## orthorhombic Sr2Si (Pnma), (010) surface, 10.3 Å film
DFT-PBE results
mean distance to the nearest neighbour: 3.115 Å
distance between the film's outermost nuclei: 8.502 Å
shortest distance between two atoms: 3.058 Å

## orthorhombic CsPbBr₃
revTPSS results
calculated smallest direct gap: 3.122 eV

## Ti₂Zr₃Al (R32), neutral Ti antisite on the Zr site (Ti_Zr), 24-atom supercell
DFT-PBEsol results
mean outward shift of the defect site's first shell of neighbours: -0.043 Å
largest shift of a host atom: 0.070 Å

## ordered In₀.₅Al₀.₂₅Ga₀.₂₅P₀.₅As₀.₅ (Fmm2)
DFT-r2SCAN results
bulk modulus: 71 GPa

## δ-MoN (P63mc), O substituting for N (site 2 of 2), 1 in 16
DFT-PBEsol results
density of states within about 0.4 eV of the Fermi level: 0.379 states/eV per atom

## β-CaGe₂, neutral Ca interstitial (Caᵢ), 24-atom supercell
PBE+D3 results
calculated gap between filled and empty levels: 0.000 eV

## MgVPO₆ (Cm)
BLYP+U results
volume: 13.0 Å³ per atom

## HfGeO₄ (Cmmm), (100)-oriented surface, t_film = 6.6 Å
DFT-PBE results
electron affinity: 6.37 eV

## ZrRuSi₂ (Pmc2₁), (010)-oriented surface, t_film = 21.2 Å
DFT-r2SCAN results
remark: doubtful: it includes the strain energy of another functional's geometry
surface energy: 2.61 J/m²

## MnFeCo2 (P4mm)
DFT-r2SCAN results
net moment: 2.27 μB per atom

## RbTiPBr₂ (P-6m2), neutral Ti antisite on the P site (Ti_P), 35-atom supercell
DFT-PBEsol results
mean outward shift of the defect site's first shell of neighbours: -0.030 Å
largest shift of a host atom: 0.224 Å

## HfN (P6₃/mmc), (10-10)-oriented surface, t_film = 8.2 Å
vdW-DF2 results
calculated band gap: 0.00 eV
experiment: bulk HfN (Fm-3m): band gap = 0 eV (a metal, no gap)